With PBEsol, we obtain for a sheet of Al2TeSe a lowest optical-branch frequency at the BZ center (negative for an imaginary mode) of 50.92 cm⁻¹. Calculations on TiW in #65 (-3% [010] uniaxial strain) with EAM (force field) yield a lowest optical-branch frequency at the BZ center (negative for an imaginary mode) of 116.0 cm⁻¹. Calculations on Sr2ZrSnO6 in #25 with MACE-MPA-0 (machine-learned potential) yield a lowest optical-branch frequency at the BZ center (negative for an imaginary mode) of 11.80 cm⁻¹. Calculations on Nb3Sb in #223 with CHGNet 0.3.0 (machine-learned potential) yield a lowest optical-branch frequency at the BZ center (negative for an imaginary mode) of 72.69 cm⁻¹. With PBE+D3(BJ), we obtain for CaSe2 in #139 (+1% [001] uniaxial strain) a lowest optical-branch frequency at the BZ center (negative for an imaginary mode) of 15.20 cm⁻¹. Calculations on Ga3AlAs4 in #115 with r2SCAN+D3(BJ) yield a lowest optical-branch frequency at the BZ center (negative for an imaginary mode) of 71.47 cm⁻¹. Calculations on NiSi2 in Fm-3m with GFN1-xTB (tight binding) yield a lowest optical-branch frequency at the BZ center (negative for an imaginary mode) of 174.8 cm⁻¹. With rigid-ion Morse (force field), we obtain for ZrTiO4 in #12 a lowest optical-branch frequency at the BZ center (negative for an imaginary mode) of 113.7 cm⁻¹. Measurements on unstrained SrTiO3 (Pm-3m) find an electronic permittivity of 6.2 (from n squared). With PBE, we obtain for cubic SrTiO3 in Pm-3m (-0.8% biaxial strain in the (001) plane) a lowest optical-branch frequency at the BZ center (negative for an imaginary mode) of -158.3 cm⁻¹ and a direction-averaged optical dielectric constant of 6.331. Calculations on CuAlTi2O6 in #146 (uniaxially strained by -3% along [1-100], zero transverse strain) with rigid-ion Morse (force field) yield a lowest optical-branch frequency at the BZ center (negative for an imaginary mode) of 127.2 cm⁻¹. Calculations on Al2NP in #156 with PBEsol yield a lowest optical-branch frequency at the BZ center (negative for an imaginary mode) of 144.3 cm⁻¹. Calculations on a free-standing 2D crystal of GeSe (uniaxial strain ε_xx = +2.25%, x ∥ shortest lattice vector) with PBE yield a lowest optical-branch frequency at the BZ center (negative for an imaginary mode) of 69.81 cm⁻¹. Calculations on Mg3Zn5S7Se in #156 with PBEsol yield a lowest optical-branch frequency at the BZ center (negative for an imaginary mode) of 22.12 cm⁻¹. Calculations on HgSO4 in #216 with LDA yield a lowest optical-branch frequency at the BZ center (negative for an imaginary mode) of -159.6 cm⁻¹. Calculations on HfGeO4 in #115 with SevenNet-0 (machine-learned potential) yield a lowest optical-branch frequency at the BZ center (negative for an imaginary mode) of -128.2 cm⁻¹. With PBE, we obtain for Sc8InGaAl2N12 in P-1 (-1.5% biaxial strain in the (001) plane) a lowest optical-branch frequency at the BZ center (negative for an imaginary mode) of 126.4 cm⁻¹. With PET-OMAD-S (machine-learned potential), we obtain for CaAl2HfO6 in #123 (external pressure of 6 GPa) a lowest optical-branch frequency at the BZ center (negative for an imaginary mode) of -211.8 cm⁻¹. Calculations on a free-standing 2D crystal of BN (isotropic in-plane strain of +3%) with PBEsol yield a lowest optical-branch frequency at the BZ center (negative for an imaginary mode) of 807.3 cm⁻¹. With PBE+D3(BJ), we obtain for AuI in #138 (biaxially strained by +4.5% in the (001) plane, cell otherwise fixed) a lowest optical-branch frequency at the BZ center (negative for an imaginary mode) of 16.23 cm⁻¹, a direction-averaged optical dielectric constant of 6.110 and a long-wavelength index of refraction (isotropic average) of 2.472. With PBEsol, we obtain for BAlP2 in #115 (+3% shear, axes [110] and [001]) a lowest optical-branch frequency at the BZ center (negative for an imaginary mode) of 178.0 cm⁻¹. With PBEsol, we obtain for CsNO in Amm2 a lowest optical-branch frequency at the BZ center (negative for an imaginary mode) of 101.3 cm⁻¹. As measured, BeSe (F-43m) has an electronic permittivity of 6.1. Calculations on wurtzite BeSe with PBEsol yield a lowest optical-branch frequency at the BZ center (negative for an imaginary mode) of 94.91 cm⁻¹ and a direction-averaged optical dielectric constant of 6.121. With LCBOP (force field), we obtain for a free-standing 2D crystal of C (uniaxial strain ε_xx = -1.5%, x ∥ shortest lattice vector) a lowest optical-branch frequency at the BZ center (negative for an imaginary mode) of 816.0 cm⁻¹. With EAM (force field), we obtain for W5Ta in #65 a lowest optical-branch frequency at the BZ center (negative for an imaginary mode) of 58.75 cm⁻¹. Calculations on RuFeS4 in #10 with MACE-MPA-0 (machine-learned potential) yield a lowest optical-branch frequency at the BZ center (negative for an imaginary mode) of 152.8 cm⁻¹. Calculations on TiNiSi in F-43m with PBEsol yield a lowest optical-branch frequency at the BZ center (negative for an imaginary mode) of 304.1 cm⁻¹ and an extraordinary minus ordinary refractive index of 0.000. With PBEsol, we obtain for LaAlO3 in #74 (remark: doubtful) a lowest optical-branch frequency at the BZ center (negative for an imaginary mode) of 46.01 cm⁻¹. With GFN1-xTB (tight binding), we obtain for Ga2AlAs3 in #156 (+1% [11-20] uniaxial strain) a lowest optical-branch frequency at the BZ center (negative for an imaginary mode) of 42.62 cm⁻¹. With GFN1-xTB (tight binding), we obtain for In2PAs in #115 (+2.4% equibiaxial strain in (001)) a lowest optical-branch frequency at the BZ center (negative for an imaginary mode) of 38.82 cm⁻¹. Calculations on NbMoS4 in #160 with GFN1-xTB (tight binding) yield a lowest optical-branch frequency at the BZ center (negative for an imaginary mode) of 19.70 cm⁻¹. With PBEsol, we obtain for ThGa2 in P6/mmm (-0.75% biaxial strain in the (0001) plane) a lowest optical-branch frequency at the BZ center (negative for an imaginary mode) of 36.73 cm⁻¹. With PBEsol, we obtain for AgHF2 in #166 (external pressure of 12 GPa) a lowest optical-branch frequency at the BZ center (negative for an imaginary mode) of 26.72 cm⁻¹ and a direction-averaged optical dielectric constant of 3.725.